DFT results

When NbSeF9 (space group R3) is calculated with r2SCAN+rVV10, the bulk modulus B_0 is 15 GPa.
Experimentally, PbO2 (β, P42/mnm) has an optical gap of 1.7 eV. We ran r2SCANh on alpha-PbO2 and found that its calculated E_g is 0.2 eV.
When the (10-10) surface of HfTiAl (space group #164) is calculated with r2SCAN, the surface energy σ is 2.1 J/m^2.
We ran r2SCAN+U on the (010) surface of MgNi2O3 (space group #71) and found that its surface energy σ is 1.1 J/m^2.
In experiments on MgGeN2 (Pna21), the band gap is 4.28 eV (film, optical transmittance). When orthorhombic MgGeN2 (space group Pna21) is calculated with DD-RSH-CAM, the calculated fundamental gap at the DD-RSH-CAM level is 4.86 eV.
We ran r2SCAN on HfZr2SnO8 (space group P2) and found that its G is 71 GPa and its Young's modulus is 187 GPa.
We ran r2SCAN on LaGdO2 (space group R-3m) and found that its E_form is -3.1 eV per atom.
When the (100) surface of Co3S4 (space group #227) is calculated with the study of adsorption in BEEF-vdW (on RPBE's structures), the BEEF-vdW ensemble uncertainty in the H adsorption energy is 0.07 eV, the BEEF-vdW ensemble uncertainty in the S adsorption energy is 0.13 eV and the BEEF-vdW error estimate for the adsorption energy of hydrogen relative to that of sulfur is 0.11 eV.
When La3Pd3Zn8 (space group #71) is calculated with r2SCAN, the mass density is 7.82 g/cc, the energy above the convex hull of competing phases is 33 meV/atom, the cohesive energy is 3.09 eV per atom and the electronic density of states at the Fermi level N(E_F) is 0.56 per eV per atom.
When AgZn15O12S4 (space group #8) is calculated with r2SCAN (remark: the magnetic order is undecided), the largest local moment is 0.24 Bohr magnetons, the μ_0M is 0.03 T and the energy advantage of parallel spin alignment over the best alternative arrangement is -5 meV per magnetic atom.
When a Be_i center in MgHg2S3 (space group #44) is calculated with a hydrogen-like model (on r2SCAN+rVV10's band mass) (remark: a hydrogen-like estimate), the donor level below the CBM is 0.01 eV and the deepest defect level measured from the nearest band edge is 0.04 eV.
When Cu24Ti3Mo4TcSe32 (space group #121) is calculated with HSE06, the calculated E_g is 0.0 eV.
We ran r2SCAN on CaAuSn (space group Imm2) and found that its E_form is -0.8 eV per atom.
We ran r2SCAN on Ti8O13 (space group #2) and found that its bulk modulus B_0 is 198 GPa.
When the (112) surface of HfFeAl (space group #63) is calculated with r2SCAN, the surface energy σ is 2.3 J/m^2.
We ran the study of a defect (r2SCAN+rVV10, against HSE06's band edges) on a S_i center in MgIn2SnAs4 (space group #121) and found that its defect formation energy E_f (E_F at midgap, most favorable chemical potentials) is 2.85 eV and its interstitial formation energy at mid-gap (elemental reference) is 0.85 eV.
We ran PET-MAD, in a cluster expansion on structures that the potential relaxed and DFT didn't on HgCdTe2 (space group #115) (pair: Cd Hg) (remark: not scaled to DFT) and found that its degree of antisite disorder at T = 1000 K from an ML-potential cluster expansion rescaled to DFT is 50 % and its energy of ordering from an MLFF-trained cluster expansion scaled to density functional theory is 0.0 meV/atom.
When Hf6CoAl2 (space group #189) is calculated with r2SCAN, the Wulff shape elongation is 1.02, the flatness of the equilibrium crystal habit is 1, the percentage of total facet area from the dominant form in the equilibrium morphology is 34 %, the average surface energy γ_avg of the Wulff particle is 2.02 J/m^2, the formation energy ΔE_f for a 5 nm crystallite is -0.028 eV per atom and the equilibrium morphology sphericity is 0.97.
Experiment gives ZrN (Fm-3m) a volume of 11.99 Å³/atom (diffraction). We ran r2SCAN on rocksalt ZrN (space group #225) (no spin) and found that its mean atomic volume is 12 Å3/atom.
When LiIr2O6 (space group #150) is calculated with r2SCAN, the ΔE_rxn for sulfiding with H2S is -8.15 eV per H₂S.
When orthorhombic YMnO3 (space group Pnma) is calculated with r2SCAN, the spin-spiral stabilization energy relative to the most stable collinear configuration is 0.0 meV per magnetic atom, the magnitude of the spin-spiral wave vector q is 0 ° per nm, the spin-spiral turn angle between the closest neighbors that turn, measured from collinear alignment is 0.00 deg and the portion of the energy cost of twisting the magnetic order offset by frustrated couplings is 90 %.
Measurements on FeSbSe (P21/c) find a density of 7.65 g/cm³ (arsenopyrite type, 298 K, X-ray density). When FeSbSe (space group P21/c) is calculated with r2SCAN, the mass density is 7.90 g/cc, the energy above the convex hull of competing phases is 137 meV/atom and the cohesive energy is 3.38 eV per atom.
We ran r2SCAN on the (21-30) surface of Mn2Si (space group #194) (remark: perhaps lowered by a distortion) and found that its surface energy σ is 1.7 J/m^2.
We ran HSE06 on Ge3P4 (space group #215) and found that its E_form is 0.0 eV per atom.